PtRh2Co3 (P1) by PBEsol -> volume 12.5 Å³ per atom
ordered Sn0.75Si0.25(110) surface (I-42d), 8.4 Å film by rev-vdW-DF2 -> density of states within about 0.2 eV of the Fermi level 0.423 states/eV per atom
CSi7 (P-4m2), phosphorus-on-silicon substitution (site 2 of 4), 1 in 28 by PW91 -> density of states within about 0.4 eV of the Fermi level 0.117 states/eV per atom
Co(111) surface (Fm-3m), 8.1 Å film by PW91 -> density of states within about 0.2 eV of the Fermi level 0.802 states/eV per atom, spin polarisation near the Fermi level -62.42 %, largest spin moment on one atom 1.767 μB
cubic perovskite RbMgF3 (Pm-3m), neutral Mg vacancy, 40-atom cell by r2SCAN -> mean outward shift of the defect site's first shell of neighbours 0.131 Å, largest shift of a host atom 0.131 Å
PbI2, two-dimensional crystal by PBE -> electron affinity 3.84 eV
hcp Cs(0001) surface, 13.2 Å film by CHGNet 0.3.0 (machine-learned potential) -> surface energy 0.01 J/m²
wurtzite AlP (P63mc), neutral Al-on-P antisite, 36-atom cell, Al-rich by MACE-MPA-0+D3(BJ) (machine-learned potential) -> formation energy 2.18 eV
Mg5SSe3Te(100) surface (Imm2), 8.6 Å film by PBE -> ionization potential 5.47 eV
ordered NbW0.5Mo0.5 (P2/m) by PET-OMat-S (machine-learned potential) -> formation energy -0.04 eV per atom
Fe2CoMn(110) surface (P4/mmm), 3.9 Å film by PBEsol -> net magnetic moment 2.49 μB per atom
CrTaO4 (Pmn21), (100) surface, 9.1 Å film by PBEsol -> calculated band gap 0.28 eV [experiment: bulk CrTaO4 (alloy, P42/mnm): band gap = 2.82 eV (UV-vis diffuse reflectance)]
Sc5InN6 (P-3m1) by MACE-MPA-0 (machine-learned potential) -> elastic constant C44 115.8 GPa, Poisson's ratio (Hill average) 0.210
CV2 (P-3m1) by PBEsol -> volume 10.7 Å³ per atom [experiment: CV2 (Pbcn): volume = 10.99 Å³/atom (diffraction)]
β-InSe (P6_3/mmc), neutral indium-on-selenium antisite, 32-atom cell by PBE+D3(BJ) (remark: doubtful) -> net spin moment of the cell 0.343 μB, largest spin moment on one atom 0.044 μB
CsK3F4 (Pm-3m) by r2SCAN -> density 3.151 g/cm³, mean distance to the nearest neighbour 2.780 Å, mean distance from Cs to its 6 nearest neighbours 2.780 Å, mean distance from K to its 6 nearest neighbours 2.780 Å
HfSnO4 (Cmmm), neutral lithium interstitial defect, 24-atom cell, from the pure elements by MACE-MPA-0 (machine-learned potential) -> formation energy -0.99 eV
ordered Mg0.75Zn0.25O(11-20) surface (P3m1), 6.4 Å film by revPBE -> calculated smallest direct gap 2.662 eV
B3N2P(100) surface (Imm2), 5.5 Å film by HSE06@PBE -> electron affinity 3.77 eV
LaNi2P2(100) surface (I4/mmm), 8.0 Å film by LDA -> density of states within about 0.2 eV of the Fermi level 0.680 states/eV per atom
AgCuO (Cmme), neutral vacant silver site, 24-atom cell, from the pure elements by PBEsol+D3 (remark: doubtful: it includes the strain energy of another functional's geometry) -> formation energy 1.54 eV
In2O3(100) surface (C2/m), 5.8 Å film by PBEsol -> electron affinity 5.60 eV [experiment: In2O3 (Ia-3): electron affinity = 4.5 eV]
2H-TaS2, two-dimensional crystal, 1 layer by LDA (remark: doubtful: it includes the strain energy of another functional's geometry) -> formation energy -1.17 eV per atom
AuCu3Sn4 (P-3m1), manganese-on-copper substitution (next to 1 Au, 1 Cu and 6 Sn), 1 in 12 by PBEsol -> density of states within about 0.4 eV of the Fermi level 0.363 states/eV per atom, spin polarisation near the Fermi level -11.43 %, net spin moment of the cell 2.978 μB, largest spin moment on one atom 2.750 μB